First-principles data

Compound & Space group & System & Method & Remark & Result & expt. \\
\hline
Ba3In3Ga2 & P63/mmc & neutral Ga vacancy, 32-atom cell, from the pure elements & r2SCAN+SOC & doubtful: it includes the strain energy of another functional's geometry & E_f 1.20 eV & - \\
Cu₂PdCo₄Pt & P4/mmm & - & r2SCAN & - & a-axis lattice constant 3.568 Å; lattice constant c 7.727 Å; mass density 11.22 g/cm3; mean nearest-neighbour distance 2.523 Å; mean interatomic distance between platinum and its 12 nearest neighbouring atoms 2.591 Å & - \\
U₃WN₈ & Pm3̄m & - & PBEsol & - & average electron effective mass 0.85 m_0 & - \\
MoNi2Zn & P4/mmm & (110) surface, 9.3 Å film & r2SCAN+rVV10 & - & surface energy σ 2.74 J/m2 & - \\
T′-phase lanthanum cuprate & - & Cl_O (4-fold site), 1 in 20 & HSE06 & - & ΔE_sub 1.32 eV & - \\
ordered TiGe₀.₅Si₁.₅ & Pmm2 & (110) face, 9.0 Å film & PBEsol & - & surface energy σ 1.60 J/m2 & - \\
SrMgPt₂Sn & I4̄m2 & - & PET-MAD-S 1.6 (machine-learned potential) & - & bulk modulus B 83 GPa & - \\
LaTaO₄ (lanthanum tantalate) & I4₁/a & - & r2SCAN & - & V/N 14.1 Å3/atom & LaTaO4 (Cmc21): volume 13.72 Å³/atom (diffraction) \\
CoNi₂ & - & (0001) thin film, about 12 Å thick ({111} on the underlying cubic axes) & BLYP & - & magnetic moment per atom 1.02 μB per atom & - \\
In₂GaAl₃As₆ & P3m1 & V_As⁰ (site 2 of 6), 36-atom cell & r2SCAN+rVV10 & doubtful & total spin magnetic moment of the cell 0.333 μ_B; largest local magnetic moment (spin contribution) 0.036 μ_B & - \\
Cd₃Zn₄S₇ & Cm & V_Zn⁰ (site 2 of 4), 28-atom cell & r2SCAN+D3(BJ) & doubtful: the moment doesn't fit the electron count, so bands are partly filled on this k-mesh & total spin magnetic moment of the cell 0.970 μ_B; largest local magnetic moment (spin contribution) 0.213 μ_B & - \\
TiMo2AlC2 & P63/mmc & Pb substituting for Mo, 1 in 16 & r2SCAN & - & a-axis lattice constant 3.006 Å; lattice constant c 18.95 Å; ⟨dNN⟩ (dopant site, 3-fold coordination) 2.538 Å; per-atom volume change ΔV/V0 2.297 % & - \\